First-principles data

CuZnV2O6 (P-1) / r2SCAN+U / density 4.63 g/cm³ / energy above competing phases 62 meV/atom
TaScFeO5 (P21) / r2SCAN+U / volume 13 Å³ per atom
Co4DyB (P6/mmm) / r2SCAN / volume 12 Å³ per atom
Sn3Ge (Pmma), (103) surface / r2SCAN / work function 4.4 eV
CdCs2Se3 (Cc) / r2SCAN+rVV10 / theoretical band gap 1.8 eV
AlB2-type chromium diboride / PBEsol / largest atomic moment 1.02 μB / magnetisation 0.00 T / size of the spin polarisation at Fermi level 0.00 % / lead of parallel spins over the best other order -31 meV per magnetic atom; vs measured: ordered moment 0.5 μB (hexagonal C32 (AlB2-type), single crystal, for Cr, neutron scattering)
Cu3W (P21) / r2SCAN / formation energy 0.1 eV per atom
SnPd4Mn3 (Im-3m) / r2SCAN / volume 16 Å³ per atom